compound; symmetry; system; method; remark; result; lab value
K₂Na₂SnO₄; C2/m; -; r2SCAN; -; volume 16 Å^3/atom; -
Sc₂Co₂MnFeGe₄; C222; -; PBEsol; not the ground state; total magnetic moment per atom 0.2 μB/atom; -
ordered Sc₀.₅Ga₀.₅N; Cm; -; r2SCAN; -; formation enthalpy -1.2 eV per atom; -
In₂S₂Se; Imm2; -; HSE06; doubtful: it includes the strain energy of another functional's geometry; formation enthalpy -0.6 eV per atom; -
Cs₂CdS₂; Ibam; +1.6% biaxial strain in the (010) plane; r2SCAN; -; "strain energy per atom 2.248 meV/atom; average in-plane normal stress (+ tensile, − compressive) 0.623 GPa"; -
Rb₂NaRhF₆; Fm3̄m; -; PBEsol; -; volume 15 Å^3/atom; volume = 15.31 Å³/atom (diffraction)
Zn5NiO6; C2/m; +1.5% shear strain between [100] and [010]; r2SCAN; -; total magnetic moment per atom 0.2 μB/atom; -
MgYAu2; Fm-3m; -; PET-MAD-S 1.6 (machine-learned potential); -; formation enthalpy -0.8 eV per atom; -